formula; symmetry; system; measured; method; remark; result
Pb5MgSe3Te3; #156; (11-20)-plane biaxial strain: -4.5%, cell clamped out of plane; -; DFT (PBEsol); doubtful: two programs disagree under PBEsol; strain energy 50.13 meV per atom
PbSnTeSe; #25; -0.5% strain applied along the [100] axis; -; DFT (PBEsol); -; "strain energy 0.130 meV per atom; σ (uniaxial, tension positive) -0.254 GPa"
SnH3BCl5NSi; #11; -; -; B3LYP; -; computed E_g^dir 6.786 eV
tellurium; #148; under 2 GPa; Te (P3121) at ambient pressure: volume = 33.94 Å³/atom (diffraction); DFT (r2SCAN); -; volume 33.1 Å³/atom
C10ZnMn2O10; #2; -; -; rVV10; -; bulk modulus B 12 GPa
Zr4Ir4Si3Ge; #6; -; -; HISS; -; volume 15.9 Å³/atom
SrPdBr6; #148; -; -; DFT (r2SCAN); -; average electron effective mass 1.85 m_e
MgPb4S5; #166; -; -; r²SCANh; -; computed band gap 0.94 eV
Yb4P2O; #139; -; -; r²SCAN+D4; -; "strong-absorption onset (α = 10 μm⁻¹) 2.533 eV; 589 nm reflectivity 25.48 %; index of refraction at 589 nm 3.013; extinction coefficient k at 589 nm 0.265; index of refraction at 193 nm 1.681; extinction coefficient k at 193 nm 1.671"
Y3PSb2; #164; -; -; rev-vdW-DF2; doubtful: it includes the strain energy of another functional's geometry; formation energy from the elements -1.35 eV/atom
Ta2CrCo; #123; -; -; DFT (PBEsol); -; "N(E) within ~0.2 eV of E_F 0.833 states/eV per atom; mean Fermi speed 3.003 10⁵ m/s; polycrystalline shear modulus in the Voigt-Reuss-Hill approximation 73.82 GPa; Hill-averaged Young's modulus 201.1 GPa; stiffness matrix element C11 385.5 GPa; stiffness matrix element C12 187.4 GPa"
AlGaNb2O8; #8; -; -; DFT (r2SCAN); doubtful; average electron effective mass 1.47 m_e
UFe3B2; P6/mmm; +4.5% biaxial strain in the (0001) plane; -; DFT (r2SCAN); -; lowest optical-branch frequency at the BZ center (negative for an imaginary mode) 50.78 cm-1
ScCsSe2O8; #164; -; -; mTASK; -; computed band gap 5.53 eV
germanium dioxide; #40; -; GeO2 (P42/mnm): volume = 9.26 Å³/atom (diffraction); DFT (PBEsol); -; volume 16.4 Å³/atom
Sr4MgTe5; #139; -; -; DFT (r2SCAN); -; volume 35.8 Å³/atom
Al4P3As; R3m; -; -; DFT (PBEsol); -; computed band gap 1.20 eV
Fe2AlGe; #42; magnetic moments reversed on every other (001) plane; -; BEEF-vdW; doubtful: it includes the strain energy of another functional's geometry; energy relative to the ferromagnetically initialized state -0.01 meV per Fe atom
ZrAu3S4; #215; -; -; hybrid DFT (HSE06); doubtful: it includes the strain energy of another functional's geometry; formation energy from the elements -0.43 eV/atom
RuNi5; #38; -; -; MACE-MPA-0 (machine-learned potential); -; lowest optical-branch frequency at the BZ center (negative for an imaginary mode) 112.6 cm-1
Pd5Ag; #12; under biaxial strain of -1% in the (001) plane; -; DFT-LDA; -; volume 14.3 Å³/atom
Ag2GeSiTe4; Fmm2; -2% uniaxial strain along [001]; -; DFT (r2SCAN); -; "strain energy 1.026 meV per atom; σ (uniaxial, tension positive) -0.504 GPa"
TiNbN2; P4/mmm; +0.8% biaxial strain in the (001) plane; -; vdW-DF-cx; -; "N(E) within ~0.2 eV of E_F 0.482 states/eV per atom; mean Fermi speed 7.622 10⁵ m/s; mean in-plane stress σ_∥ (positive = tensile) 5.657 GPa"
BaSrTl2I6; R3; +4.5% uniaxial strain along [0001], other dimensions held; -; hybrid DFT (HSE06); -; "computed E_g^dir 4.337 eV; median of the optical transition energies 6.659 eV"
Cs2NaSbBr6; #225; -; -; PET-MAD-S 1.6+D3(BJ) (machine-learned potential); -; "polycrystalline shear modulus in the Voigt-Reuss-Hill approximation 10.03 GPa; Hill-averaged Young's modulus 25.46 GPa; stiffness matrix element C11 38.52 GPa; stiffness matrix element C12 8.33 GPa; stiffness matrix element C44 7.59 GPa; ν_VRH 0.269"
Bi2SO5; Cm; at 5 GPa; -; DFT (PBEsol); doubtful: it relaxed to a cell whose proportions differ from the given one's by over 8%; volume 13.0 Å³/atom
delta-Ni2Al3; -; -; -; TPSS; -; N(E) within ~0.2 eV of E_F 0.265 states/eV per atom
NbZrSe2Te2; #8; -; -; r²SCAN+D3(BJ); -; mean distance between the niobium site and the 6 closest atoms 2.721 Å
Ba2AgAu4Sb3; P-4m2; -; -; DFT (r2SCAN); -; formation energy from the elements -0.66 eV/atom
W3S2Se2Te2; #156; under 1.5 GPa; -; r²SCAN+D3(BJ); -; average electron effective mass 0.58 m_e
C8H6S2; #14; -; -; PBEsol+D3(BJ); -; computed E_g^dir 2.621 eV
ScHf2Fe9; #166; -; -; DFT (r2SCAN); -; "N(E) within ~0.4 eV of E_F 0.533 states/eV per atom; spin polarization near E_F -29.09 %; maximum site-projected spin moment 2.598 μB"